Simulation summary

| Crystal | Space group | System | Theory | Remark | Cell volume per atom [Å³ per atom] | lab value |
|---|---|---|---|---|---|---|
| Ag2CdGeSe2Te2 | No. 5 | +1% axial strain in the [010] direction | DFT (PBEsol) | - | 28.3 | - |
| CaCo2O6 (calcium cobalt oxide) | No. 162 | +2.25% axial strain in the [11-20] direction | HSE12s | - | 11.5 | - |
| tetradymite (Bi2Te2S) | R-3m | - | rVV10 | - | 32.8 | volume = 32.29 Å³/atom (diffraction) |
| GaGeTe (gallium germanium telluride) | No. 12 | +0.75% axial strain in the [100] direction | DFT (LDA) | - | 26.6 | - |
| Sc3HfSb2C2 | P3m1 | - | DFT (LDA) | - | 16.8 | - |
| ScZn3GaS6 (scandium zinc gallium sulfide) | No. 160 | - | MACE-MPA-0 (machine-learned potential) | - | 20.9 | - |
| LaAuSi | P63/mmc | - | DFT (PBEsol) | - | 22.6 | - |
| Ta2Nb2W4B3C | No. 8 | - | DFT (PBEsol) | - | 13.4 | - |
| Pb2Ge2STe3 | No. 160 | - | DFT (r2SCAN) | - | 29.7 | - |
| ordered CdS0.5Te0.5 | No. 8 | - | DFT (LDA) | doubtful: it relaxed to a cell whose proportions differ from the given one's by over 8% | 23.0 | - |
| Ba2BiSbO5 | No. 4 | - | r²SCAN+D4 | - | 18.1 | - |
| LiO (lithium peroxide) | No. 187 | - | DFT (LDA) | - | 7.9 | LiO (P63/mmc): volume = 8.37 Å³/atom (diffraction) |
| Hg2InAlI4 (mercury indium aluminum iodide) | No. 1 | - | DFT (r2SCAN) | - | 40.5 | - |
| tetragonal potassium azide | - | -1% axial strain in the [100] direction | DFT (r2SCAN) | - | 16.2 | unstrained KN3 (I4/mcm): volume = 16.62 Å³/atom (diffraction) |
| CdBeSSe | No. 31 | - | DFT (r2SCAN) | - | 20.9 | - |
| Pd4Se (palladium selenide) | No. 114 | - | OFR2 | - | 15.5 | - |
| Ru-Ga compound RuGa2 | No. 70 | (100) plane strained biaxially by +2% | PET-OMAD-S (machine-learned potential) | - | 14.2 | - |
| SrCaC4N4S4 | C2 | - | DFT (PBEsol) | - | 17.7 | - |
| Pt-Ag-Cu compound Pt2AgCu5 | No. 123 | - | EAM (force field) | - | 12.8 | - |
| Nb2TiSnS8 (niobium titanium tin sulfide) | No. 2 | +3% axial strain in the [001] direction | r²SCAN+D3(BJ) | - | 21.1 | - |
| Al7As5Sb2 | R3m | - | DFT (r2SCAN) | - | 24.7 | - |
| InAl4N3As2 | R3m | - | MACE-MPA-0 (machine-learned potential) | - | 15.9 | - |
| CaMgGe3 (calcium magnesium germanide) | No. 31 | - | PET-OMAD-S (machine-learned potential) | - | 24.2 | - |
| MoZr2TiN4 (molybdenum zirconium titanium nitride) | No. 65 | - | DFT (PBEsol) | - | 10.7 | - |